r²SCAN predicts that Al4In2AsPSb4 in Cm has a heat of formation of -0.3 eV/atom.
BLYP predicts that In2Al3Sb4As in R3m has a mean atomic volume of 33 A^3/atom.
MACE-MPA-0 (machine-learned potential) gives IrRuHfSi2 in I-4m2 a bulk modulus B of 231 GPa.
PBEsol predicts that GaIrRuV in F-43m has a second-order elastic constant C12 of 234.6 GPa, a second-order elastic constant C44 of 110.7 GPa, a largest single-site spin moment (m_max) of 0.876 μB, a Poisson's ratio from the Hill-averaged bulk and shear moduli of 0.370, an isotropic aggregate VP of 5.316 km/s and an aggregate shear-wave velocity VS of 2.417 km/s.
MACE-MPA-0 (machine-learned potential) gives CdNaTlO2 in C2/m a heat of formation of -1.0 eV/atom.
PET-MAD-S 1.6 (machine-learned potential) predicts that AuNbTa in P4/nmm (remark: without LO-TO splitting) has a highest-frequency Γ mode without LO–TO splitting of 198 cm⁻¹.
r²SCAN+rVV10 predicts that CuNa4KO2Se in P4/mmm (uniaxial strain ε = +3% along [001]) has a computed electronic band gap of 1.8 eV.
HSE06 gives Sn2Pb3S3Se2 in R3m (at 2 GPa) a mean atomic volume of 26 A^3/atom.
r²SCAN gives CaCuF6 in R-3 (remark: doubtful: the average over energy may be far from the value at the Fermi level itself, and can even change the other way) a mean density of states in a window of roughly ±0.2 eV centred on EF of 0.647 states/eV per atom.
r²SCAN+D3(BJ) gives Cu3Ti in Fm-3m a mean density of states in a window of roughly ±0.2 eV centred on EF of 0.677 states/eV per atom and a mean Fermi speed of 3.553 10⁵ m/s.
r²SCAN predicts that magnesium germanium nitride in R-3m ((10-10)-plane biaxial strain: +1.5%) has a computed smallest valence-to-conduction band gap at the same k-point of 3.312 eV. Measurements on MgGeN2 (Pna21) find a band gap of 4.28 eV (film, optical transmittance).
r²SCAN+D3(BJ) gives Be4TeS3 in Pm a conduction-band effective mass of 0.47 m_e.